Computed values

DFT (PBEsol) gives rhombohedral RuCoSi2Sb2 in #160 ((0001) plane strained biaxially by +0.5%) an average volume per atom of 17.2 Å^3/atom. Measurements on unstrained MoB2 (P6/mmm) find a volume of 8.14 Å³/atom (diffraction). PET-OMat-S (machine-learned potential) gives MoB2 in P63/mmc (+3% biaxial strain in the (11-20) plane) an average volume per atom of 9.9 Å^3/atom. DFT (LDA) predicts that Sn2S2SeTe in P3m1 (+1% biaxial strain in the (0001) plane) has an average volume per atom of 25.0 Å^3/atom. PET-OMAD-S (machine-learned potential) predicts that monoclinic HfZr2WC4 in #8 (uniaxial strain ε = +0.5% along [001]) has an average volume per atom of 11.8 Å^3/atom. DFT (PBE) predicts that trigonal Ba2SrO3 in #164 (P = 4 GPa) has an average volume per atom of 19.6 Å^3/atom. PET-OMat-S (machine-learned potential) gives orthorhombic WMoAsP in #25 (uniaxial strain ε = +3% along [010]) an average volume per atom of 15.5 Å^3/atom. CHGNet 0.3.0 (machine-learned potential) predicts that rhombohedral La2FeScO6 in #148 (remark: not the ground state) has an average volume per atom of 13.0 Å^3/atom. SevenNet-0 (machine-learned potential) gives tetragonal EuIr2Ge2 in #139 an average volume per atom of 18.9 Å^3/atom.